DFT-PBEsol run on Cd4HgS4Te in I-4m2 finished: G_VRH = 16.02 GPa, VRH-averaged elastic modulus E = 43.89 GPa, stiffness matrix element C11 = 86.06 GPa, stiffness matrix element C12 = 34.92 GPa, stiffness matrix element C13 = 49.54 GPa
r²SCAN+D3(BJ) run on LaZnPO in R-3m finished: static εr = 18.9
AM05 run on MnGa₂S₂O₂ in C2 (remark: not the ground state) finished: largest local spin magnetic moment μ_spin = 3.918 Bohr magnetons
DFT-HSE06 run on V4GaGe in P4/mmm, +1% biaxial strain in the (001) plane finished: cell volume per atom = 13.6 A^3/atom
DFT-HSE06 run on rock-salt sodium fluoride in Fm3̄m finished: theoretical VBM–CBM gap = 8.63 eV [observed: band gap 11.9 eV]
DFT-HSE06 run on V₅Au in Cmmm finished: N(E) within ~0.2 eV of EF = 0.546 states/eV per atom, G_VRH = 76.60 GPa, VRH-averaged elastic modulus E = 204.4 GPa, Voigt-Reuss-Hill Poisson ratio ν_VRH = 0.334, polycrystalline longitudinal sound velocity = 5.796 km/s, polycrystalline transverse sound velocity = 2.894 km/s
DFT-r2SCAN run on C15 TaV2 in Fd-3m, -1% uniaxial strain along [110] finished: theoretical VBM–CBM gap = 0.00 eV [observed: unstrained TaV2 (C-15, Fd-3m): band gap 0 eV (a metal, no gap)]
DFT-PBEsol run on KLaSSe in R3m finished: bulk modulus = 37 GPa
PET-MAD-S 1.6 (machine-learned potential) run on wurtzite gallium(III) phosphide in P6₃mc, uniaxial [112̄0] strain of -0.8% finished: energy relative to the unstrained structure = 0.513 meV atom⁻¹, axial stress under uniaxial loading (tensile positive) = -1.051 GPa
r²SCAN+D4+SOC run on Na3Sr3AsSb2 in P-62m finished: hole effective mass (harmonic mean over directions) = 0.290 m_0
HISS run on Mg₃TiRh₄ in P4/mmm finished: theoretical VBM–CBM gap = 0.00 eV
r²SCAN+SOC run on WMo₈ in I4/mmm, (100) biaxial strain, ε = +1.2% finished: theoretical VBM–CBM gap = 0.00 eV
DFT-r2SCAN run on HgZn₅S₃Se₃ in P3m1 (remark: without LO-TO splitting) finished: ω_max(Γ) = 330 cm-1
DFT-PBEsol run on Zr5Co in P4/mmm, +4.5% shear strain between [100] and [001] finished: N(E) within ~0.2 eV of EF = 1.086 states/eV per atom, energy relative to the unstrained structure = 6.023 meV atom⁻¹, shear stress τ = 2.157 GPa
DFT-HSE06 run on Hf₃Rh₂Pt in P4/mmm (remark: doubtful) finished: N(E) within ~0.2 eV of EF = 0.729 states/eV per atom
HSE12s run on Y2PdRh in P4/mmm finished: N(E) within ~0.2 eV of EF = 0.519 states/eV per atom, ⟨vF⟩ = 6.080 10⁵ m/s
DFT-PBEsol run on Hf₂ZrGa₃Al₆ in Fmmm, at 6 gigapascals (remark: without LO-TO splitting) finished: ω_max(Γ) = 366 cm-1
DFT-PBEsol run on AlBP2 in R3m, at 6 GPa finished: cell volume per atom = 15.0 A^3/atom
rMS-RPBEl run on Sc2TiN3 in Immm, on the lattice of Sc2ZrN3 finished: N(E) within ~0.2 eV of EF = 0.272 states/eV per atom
DFT-HSE06 run on Ti₃PbB in Pm3̄m finished: cell volume per atom = 16.0 A^3/atom
SevenNet-0 (machine-learned potential) run on RbReCl₆ in R3̄, (101̄0) biaxial strain, ε = -1% finished: lowest zone-center optical phonon frequency (negative if imaginary) = 27.10 cm-1
DFT-PBEsol run on NaGaS₂ in I4̄2d, cell parameters taken from AgGaS₂ finished: lowest zone-center optical phonon frequency (negative if imaginary) = 16.92 cm-1, average high-frequency dielectric constant = 4.654, directionally averaged long-wavelength refractive index = 2.157, refractive index difference ne − no = 0.129
DFT-PBEsol run on Ag₆Au₂TeSe₃ in R3 finished: N(E) within ~0.4 eV of EF = 0.082 states/eV per atom, G_VRH = 11.18 GPa, VRH-averaged elastic modulus E = 31.75 GPa, maximum zone-centre vibrational frequency of the computational cell = 212.3 cm-1, mixing energy relative to Ag₃AuSe₂ and Ag₃AuTe₂ in the R32 structure = 0.939 meV atom⁻¹, Voigt-Reuss-Hill Poisson ratio ν_VRH = 0.420
TPSS run on Ga₂Se₂Te in I4₁md, (110) biaxial strain, ε = -1.5% finished: energy relative to the unstrained structure = 1.796 meV atom⁻¹, mean in-plane stress (negative in compression) = -0.569 GPa
MACE-MPA-0 (machine-learned potential) run on InGa₂SbAs₄ in Pmm2 finished: cell volume per atom = 27.7 A^3/atom
PET-OMAD-S (machine-learned potential) run on ScTiRh in P6̄2m finished: G_VRH = 29.51 GPa, VRH-averaged elastic modulus E = 81.76 GPa, stiffness matrix element C11 = 158.2 GPa, stiffness matrix element C12 = 117.9 GPa, stiffness matrix element C13 = 91.00 GPa, stiffness matrix element C33 = 157.2 GPa
PET-MAD-S 1.6 (machine-learned potential) run on Sr₄Te₃ in R3̄m, +2% [112̄0] uniaxial strain, lateral dimensions fixed finished: lowest zone-center optical phonon frequency (negative if imaginary) = 35.65 cm-1
HSE06+D3(BJ) run on Zr₄S₅Se₃ in Pm finished: enthalpy of formation = -1.74 eV/atom
DFT-r2SCAN run on ZnPt₂In in Pmm2, (010) biaxial strain, ε = -0.5% finished: a-axis length = 2.887 Å, unit cell dimension b = 4.653 Å, cell parameter along the c axis = 4.756 Å, density = 14.82 g/cm^3, mean nearest-neighbour distance = 2.734 Å, shortest bond length from In to its first coordination sphere = 2.761 Å
DFT-r2SCAN run on InPdAu₆ in I4/mmm finished: enthalpy of formation = -0.16 eV/atom
DFT-r2SCAN run on silver tantalate (AgTaO₃) in R3̄c finished: cell volume per atom = 12.1 A^3/atom [observed: AgTaO3 (R3c): volume 12.10 Å³/atom (diffraction)]
DFT-r2SCAN run on Ga₄As₃P in Amm2 finished: maximum zone-centre vibrational frequency of the computational cell = 360.9 cm-1, mixing energy relative to GaAs and GaP in the P42/mnm structure = 5.688 meV atom⁻¹